Task: estimate the PBEsol result for Al2 Au1 Lu1 (P4/mmm, tetragonal).
Answer: shear modulus 62 GPa and E-modulus 155 GPa

Task: estimate the r²SCAN+rVV10 result for GdBi6Ge5SbTe14 (Cm).
Answer: shear modulus 20 GPa and E-modulus 50 GPa

Task: estimate the r2SCAN result for AgSb2O6 (C2/m).
Answer: shear modulus 41 GPa and E-modulus 110 GPa

Q: What does r2SCAN give for As2 Th1 Zr1 (R-3m, rhombohedral)?
A: The shear modulus is 52 GPa and the E-modulus is 135 GPa.

Task: estimate the r2SCAN result for Al1 Ca4 Si3 (P-1, triclinic).
Answer: shear modulus 40 GPa and E-modulus 95 GPa

Q: What does r²SCAN+rVV10 give for Co2 Hf1 Mo1 Si2 (Pmn21, orthorhombic)?
A: The shear modulus is 134 GPa and the E-modulus is 336 GPa.

Q: What does r2SCAN give for Al8 Ga1 N9 (P3m1, trigonal)?
A: The shear modulus is 130 GPa and the E-modulus is 324 GPa.

Q: What does r²SCAN+rVV10 give for Ga4 P3 Sb1 (P63mc, hexagonal)?
A: The shear modulus is 50 GPa and the E-modulus is 123 GPa.

Task: estimate the r2SCAN result for Au7 Pd3 (P-6, hexagonal).
Answer: shear modulus 36 GPa and E-modulus 101 GPa

Task: estimate the r2SCAN result for Ag2 Mg1 S4 Si1 (I-42m, tetragonal).
Answer: shear modulus 18 GPa and E-modulus 49 GPa

Q: What does r²SCAN+rVV10 give for Ag1 Cd1 Li1 S4 Si1 (I-4, tetragonal)?
A: The shear modulus is 17 GPa and the E-modulus is 45 GPa.

Task: estimate the r²SCAN+rVV10 result for Al1 Li1 Sb2 Se2 Sr3 (P21/c, monoclinic).
Answer: shear modulus 29 GPa and E-modulus 71 GPa

Task: estimate the r2SCAN result for N4 Sc1 Ti2 Zr1 (R-3m, rhombohedral).
Answer: shear modulus 178 GPa and E-modulus 435 GPa

Q: What does r2SCAN give for B2 C2 W3 (P63/mmc, hexagonal)?
A: The shear modulus is 265 GPa and the E-modulus is 641 GPa.

Q: What does r2SCAN give for Ag1 Cu1 Na2 Pt2 (C2/m, monoclinic)?
A: The shear modulus is 45 GPa and the E-modulus is 116 GPa.

Q: What does r2SCAN give for Ca2NiPdGe2 (P-4m2)?
A: The shear modulus is 33 GPa and the E-modulus is 86 GPa.

Task: estimate the r2SCAN result for In6IrO12 (R-3).
Answer: shear modulus 63 GPa and E-modulus 169 GPa

Q: What does r2SCAN give for W2MoN3 (P4mm)?
A: The shear modulus is 232 GPa and the E-modulus is 573 GPa.

Experimentally, ZnGa2O4 (Fd-3m) has a Young's modulus of 227 GPa (polycrystal).
Q: What does r²SCAN+rVV10 give for spinel ZnGa2O4?
A: The shear modulus is 87 GPa and the E-modulus is 229 GPa.

Task: estimate the r2SCAN result for Mo3 Nb1 O11 (R3m, rhombohedral).
Answer: shear modulus 23 GPa and E-modulus 59 GPa

Measurements on Co1 Ni1 (fcc, Fm-3m) find a shear modulus of 69.6 GPa and a Young's modulus of 183.4 GPa (tensile test).
Q: What does r2SCAN give for Co1 Ni1 (Pmma, orthorhombic)?
A: The shear modulus is 95 GPa and the E-modulus is 250 GPa.

Q: What does r²SCAN+rVV10 give for Cu4 Te6 Zr3 (C2/m, monoclinic)?
A: The shear modulus is 19 GPa and the E-modulus is 49 GPa.

Q: What does r2SCAN give for Co1 Ir2 (Immm, orthorhombic)?
A: The shear modulus is 169 GPa and the E-modulus is 428 GPa.

Task: estimate the r2SCAN result for MgSb2O5 (P-1).
Answer: shear modulus 19 GPa and E-modulus 46 GPa

Task: estimate the r2SCAN result for Co3 Mn1 Si6 (Immm, orthorhombic).
Answer: shear modulus 119 GPa and E-modulus 303 GPa

Q: What does r2SCAN give for CuSb (P21/m)?
A: The shear modulus is 14 GPa and the E-modulus is 37 GPa.

Q: What does r2SCAN give for Ca1 O5 Re1 Tl1 (Cmcm, orthorhombic)?
A: The shear modulus is 18 GPa and the E-modulus is 44 GPa.

Task: estimate the r2SCAN result for YTa3O9 (P21/m).
Answer: shear modulus 93 GPa and E-modulus 231 GPa

Q: What does r2SCAN give for Ce3 O8 Zr1 (Pm-3m, cubic)?
A: The shear modulus is 84 GPa and the E-modulus is 221 GPa.

Q: What does r2SCAN give for Al1 O3 Ti6 (I4mm, tetragonal)?
A: The shear modulus is 80 GPa and the E-modulus is 206 GPa.

Task: estimate the r2SCAN result for B1 Be2 N4 P1 (I-42m, tetragonal).
Answer: shear modulus 241 GPa and E-modulus 562 GPa

Q: What does r2SCAN give for Ni8 P24 Sn1 (Pm-3, cubic)?
A: The shear modulus is 74 GPa and the E-modulus is 186 GPa.